Computed values

Compound	Space group	Case	Method	Remark	Mean atomic volume [A^3/atom]	lab value
wurtzite InAs	P63mc	-1% biaxial strain in the (11-20) plane	GFN1-xTB (tight binding)	-	28	unstrained InAs (F-43m): volume = 27.79 Å³/atom (diffraction)
MnP-type PdSi	-	(001) biaxial strain, ε = -1.5%	PET-OMAD-S (machine-learned potential)	-	14	unstrained PdSi (Pnma): volume = 14.51 Å³/atom (diffraction)
In2PAs	P-4m2	+2.25% biaxial strain in the (001) plane	PET-OMat-S (machine-learned potential)	-	29	-
Zr2Si4CGe5	P3m1	-	PET-OMat-S (machine-learned potential)	-	20	-
WTi3O8	Cmmm	-	DFT-PBE	-	11	-
monoclinic HfTi3O8 (hafnium titanium oxide)	#10	-	SevenNet-0 (machine-learned potential)	-	11	-
orthorhombic Pt-Zn-Ga compound Pt3Zn3Ga2	#25	-	DFT-PBEsol	-	15	-
orthorhombic Ag-Cu-In compound Ag3CuIn8	#21	-0.8% strain applied along the [100] axis	DFT-r2SCAN	-	22	-
Mo	Im-3m	at 3 GPa	DFT-PBE	-	16	Mo (Im-3m) at ambient pressure: volume = 15.57 Å³/atom (diffraction)
stannite Cu2HgSnSe4	I-42m	-	DFT-PBEsol	-	24	volume = 24.25 Å³/atom (diffraction)
tetragonal Sn4O5 (tin oxide)	#87	-	DFT-PBE	-	17	-
Sr2BiNbO6	Pmm2	-	SevenNet-l3i5 (machine-learned potential)	-	18	-
BaAl2ZrO6	R32	-	DFT-PBEsol	-	11	-
CdBi2O6	P42/mnm	-	MACE-MPA-0 (machine-learned potential)	-	15	CdBi2O6 (P321): volume = 13.93 Å³/atom (diffraction)
tetragonal Rb2PdCl4 (rubidium palladium chloride)	#123	-	PET-MAD-S 1.6 (machine-learned potential)	-	32	-
rhombohedral Ca2HfZrS6 (calcium hafnium zirconium sulfide)	#146	under 8 GPa pressure	PET-OMAD-S (machine-learned potential)	-	21	-
hexagonal Pd-Bi compound PdBi	#194	-	DFT-r2SCAN	-	23	volume = 22.04 Å³/atom (diffraction)
orthorhombic NbCrCSi	#25	-	DFT-r2SCAN	-	12	-
orthorhombic HfZr3O8 (hafnium zirconium oxide)	#25	(001) biaxial strain, ε = +1%	DFT-PBE	-	12	-
Au2Pb	Fd-3m	+1.6% biaxial strain in the (001) plane	DFT (LDA)	doubtful: the k-mesh, or the interpolation on it, may be too coarse	21	unstrained Au2Pb (Fd-3m): volume = 20.75 Å³/atom (diffraction)
Ba3HfTi2O9	P4/mmm	at 9 GPa	DFT-PBEsol	-	13	-
CuNi7	Fm-3m	-	MACE-MPA-0 (machine-learned potential)	-	11	-
hexagonal Ga2TeS	#187	(0001) biaxial strain, ε = -1.5%	PBE+D3(BJ)	-	25	-
B2 AuZn	Pm-3m	-	revPBE	-	16	volume = 16.23 Å³/atom (diffraction)